Computed values

Within DFT-r2SCAN, CSi13 [R3] is found to have a bulk modulus of 106 GPa.
WMoS4 [R3m] was studied in PBE+D3(BJ), where its average electron effective mass equals 0.61 m₀.
Within GW (G0W0@PBE), CuAu-ordered Ga0.5Al0.5N (+1.5% biaxial strain in the (110) plane) is found to have a computed E_gap of 3.85 eV.
Within B3LYP, Hg2Zn2SeSTe2 [P3m1] is found to have a computed E_g^dir of 0.912 eV.
Within r2SCAN+D3(BJ), ordered GaTe0.75Se0.25 [P-6m2] is found to have a direction-averaged hole mass m_h (harmonic mean) of 0.186 m₀ and an energy relative to the P3m1 ordering of -0.044 meV atom⁻¹.
NbWMo2Si8 [I-4m2] was studied in DFT-PBE, where its ΔE_f equals -0.44 eV/atom.
Co3NiSi4 [R3] (+0.75% biaxial strain in the (0001) plane) was studied in DFT-PBEsol, where its (0001) out-of-plane strain equals -0.563 %.
Within r2SCAN+rVV10, Ca3HgO4 [P4/mmm] is found to have a ΔE_f of -2.56 eV/atom.
Within DFT-r2SCAN, Al3AsP2 [P3m1] is found to have a lowest optical phonon frequency at Γ (imaginary shown as negative) of 84.06 cm⁻¹.
RuMnO4 [Cmmm] was studied in PET-OMat-S (machine-learned potential), where its cell volume per atom equals 10.6 Å³/atom.
Sr3ZrHf2O9 [P4/mmm] (-3% biaxial strain in the (001) plane) was studied in PET-MAD-S 1.6 (machine-learned potential), where its cell volume per atom equals 13.4 Å³/atom.
MoTe4Br [P-1] (at 1 GPa) was studied in PBE+D3(BJ), where its computed E_gap equals 0.56 eV.
Experimentally, Nb (Im-3m) has a C44 of 28.73 GPa (bcc, single crystal, 300 K, adiabatic). Within DFT-PBEsol, Nb is found to have a C44 of 18.49 GPa.
Experiment gives Ce (Fm-3m) a volume of 34.37 Å³/atom (diffraction). Within MACE-MPA-0 (machine-learned potential), Ce [P6_3/mmc] (remark: doubtful: it relaxed to a cell whose proportions differ from the given one's by over 8%) is found to have a cell volume per atom of 26.6 Å³/atom.
Within DFT-PBE, Ru2Al9 [P21/c] is found to have a density of 4.071 g/cm3, an average distance from each atom to its closest neighbor of 2.523 Å, an a-axis lattice constant of 6.339 Å, a length of lattice vector b of 6.518 Å, a length of lattice vector c of 8.831 Å and a conventional unit cell angle β of 95.82 °.
Within DFT-PBEsol, RhCoCuNi [C2] is found to have a magnetic moment per atom of 0.80 Bohr magnetons per atom.
Pt2SSe3 [Pm] (Pm order with 42% unlike pairs) was studied in DFT (LDA), where its cell volume per atom equals 19.1 Å³/atom.
Experimentally, FeCr2S4 (Fd-3m) has a volume of 17.85 Å³/atom (diffraction). thiospinel FeCr2S4 was studied in MACE-MPA-0 (machine-learned potential), where its cell volume per atom equals 17.4 Å³/atom.
Al3Ge2 [P4/mbm] was studied in DFT-PBEsol, where its computed E_gap equals 0.00 eV.
Within r2SCAN+rVV10, TaWSe4 [C2/m] (remark: doubtful) is found to have a density of states within about 0.4 eV of the Fermi energy of 0.419 states/eV per atom.
Within GFN1-xTB (tight binding), Al4SbPAs2 [Pm] (-2% biaxial strain in the (001) plane) is found to have a cell volume per atom of 21.8 Å³/atom.
Sn2PbSi [Pmm2] (+0.75% biaxial strain in the (001) plane) was studied in LAK (remark: doubtful), where its density of states within about 0.2 eV of the Fermi energy equals 0.084 states/eV per atom.
GaSb (+0.8% biaxial strain in the (110) plane) was studied in DFT (LDA), where its lowest optical phonon frequency at Γ (imaginary shown as negative) equals 223.8 cm⁻¹.
CaCuP [P63/mmc] was studied in PET-OMat-S (machine-learned potential), where its cell volume per atom equals 18.5 Å³/atom.